First-principles data

hexagonal close-packed zirconium by optB88-vdW → cell volume per atom 23.1 Å³ per atom [observed: volume 23.28 Å³/atom (diffraction)]